Calculated properties

DFT (PBEsol) run on Au₂TlRbI₄ [I222] finished: average volume per atom = 38 Å^3/atom
vdW-DF-C09 run on CsH [Pm3̄m], +2% biaxial strain parallel to (111) finished: calculated direct gap E_g,dir = 2.691 eV [measured: CsH (Fm-3m): band gap 4.4 eV (at zero pressure)]
hybrid DFT (HSE06) run on orthorhombic CuSrO₂, applied [001]–[100] shear of +3.38% finished: calculated bandgap energy = 0.0 eV [measured: CuSrO2 (Cmcm): optical gap 1.42 eV (roughly, for light polarised along the Cu–O chains, at 300 K, by optical absorption and photoreflectance, on a single crystal)]
DFT (PBEsol) run on La₂MgBaO₅ [Immm] (remark: without LO-TO splitting) finished: highest phonon wavenumber at q = 0 (without LO–TO splitting) = 721 1/cm
hybrid DFT (HSE06) run on GaIn₂ScN₄ [Cmmm] finished: electron effective mass m* = 0.17 m_e
HSE06+D3(BJ) run on Ti₂HfTe₆ [P3̄1m], P3̄1m configuration, 67% heteroatomic pairs finished: calculated bandgap energy = 0.0 eV
PBEsol+SOC run on Gd₄Rb₃CsSe₈ [R3̄m] finished: maximum local spin moment = 6.732 μB, largest single-atom μ_orb (magnitude) = 0.046 μB
DFT (r2SCAN) run on SnZnAg₂Ba [Imm2] finished: lattice parameter a = 4.670 angstrom, b lattice parameter = 4.743 angstrom, cell parameter along the c axis = 11.24 angstrom, crystal density = 7.165 g cm⁻³, average distance from each atom to its closest neighbor = 2.860 angstrom